crystal  symmetry  system  functional  volume per atom [Å^3/atom]  experiment
TlNaPb2I6  P4/mmm  -  DFT (PBEsol)  47.8  -
Mo3ReS5Se3  P3m1  +2% uniaxial strain parallel to [1-100]  PBE+D3(BJ)  18.4  -
ScHO2  Cmc2_1  under 2 GPa  CHGNet 0.3.0+D3(BJ) (machine-learned potential)  10.2  -
YTaBr7Cl  P1  +2.4% biaxial strain in the (100) plane  DFT-LDA  28.3  -
CaAgO2  Cmme  -2.4% uniaxial strain along [001]  DFT (PBEsol)  12.9  -
WMoSi4  I4_1/amd  -  DFT (r2SCAN)  13.4  -
TaGe  F-43m  -  DFT (r2SCAN)  24.6  -
CdHgSe2  P3m1  ε_biax = +0.5% in the (0001) plane  DFT (PBE)  30.5  -
antiperovskite Ca3PbO  Pm-3m  +1% uniaxial strain along [110]  DFT (PBEsol)  22.2  unstrained Ca3PbO (Pm-3m): volume 22.77 Å³/atom (diffraction)
K6NbPSe8  R3  -  DFT (r2SCAN)  31.8  -
Ti3V2C2N3  R3m  -  GFN1-xTB (tight binding)  8.7  -
Zn4GeSi3P8  P-4  -  MACE-MPA-0+D3(BJ) (machine-learned potential)  19.2  -